First-principles data

r2SCAN+SOC predicts that TlMgAlCl₆ in P312 has a valence spin splitting of 4 meV and a conduction spin splitting of 270 meV.

r2SCAN gives TbZnSn in P6₃/mmc a mean Bader charge (Tb) of 1.49 e, a mean Bader charge (Zn) of -0.40 e and a mean Bader charge (Sn) of -1.10 e.

r2SCAN predicts that VMoPt₆ in C2/m has a mean Bader basin volume (V) of 9.3 Å³, a mean Bader basin volume (Mo) of 12.1 Å³ and a mean Bader basin volume (Pt) of 16.4 Å³.

r2SCAN shifted to the HSE06 gap gives ZnBeS2 in P-4m2 an onset of direct absorption at 1 per μm of 4.58 eV, a calculated onset above band gap of 0.46 eV, an onset of direct absorption at 10 per μm of 5.35 eV, a direct absorption at 589 nm of 0.00 per μm and an efficiency of an ideal solar cell 0.5 μm thick by direct absorption of 0.0 %.

r2SCAN predicts that ordered La₃Sn₀.₅Ge₀.₅ in P4/mmm (remark: metallic, and in good metals electrons carry most of the heat) has a bulk over shear modulus of 1.91, a longitudinal sound speed of 3.32 km/s, a transverse sound speed of 1.84 km/s, a mean sound speed of 2.05 km/s, a Debye temperature of 195 K and a minimum lattice thermal conductivity of 0.40 W/(m K).

r2SCAN gives LaTi2Al20 in Fd-3m a volume of 17.1 Å³ per atom. When it is measured, the volume is 17.52 Å³/atom (298 K, diffraction).

r2SCAN gives SrAg₂BS₄ in I-42m an interband ε2 (3 eV) of 0.44 and an interband ε2 (5 eV) of 5.6.

r2SCAN gives Sc₃Cu₄Ga₂ in C2/m an interband ε2 (3 eV) of 9.5 and an interband ε2 (5 eV) of 9.4.

r2SCAN+rVV10 predicts that NaTlPb₂Br₆ in R3 has a volume of 35.4 Å³ per atom.

r2SCAN+rVV10 predicts that Na₃LaAc₂Te₆ in C2/m has a hole mass (at 21° from [10−1]) of 0.51 m_e, a hole mass (along b) of 1.9 m_e and a hole mass (at 21° from [101]) of 1.9 m_e.

r2SCAN+rVV10 gives BiSb₃Te₃ in R-3m a shear modulus of 21.6 GPa, a Young's modulus of 53.5 GPa, a Poisson ratio of 0.24, a density of 6.90 g/cm³, a hydrostatic bulk modulus of 30.9 GPa and a universal anisotropy index of 2.1.

r2SCAN gives La₂Cu₃Ga₅ in Ibam an electrons per atom (filled shells, Ga 4s) of 1.1, a band centre from the Fermi level (filled shells, Ga 4s) of -6.32 eV, an electrons per atom (filled shells, Ga 4p) of 2.3 and a band centre from the Fermi level (filled shells, Ga 4p) of -2.77 eV.